[r2SCAN-L] RbCaH3 (Pm-3m): mean atomic volume = 18.0 Å3/atom [experiment: volume 18.80 Å³/atom (diffraction)]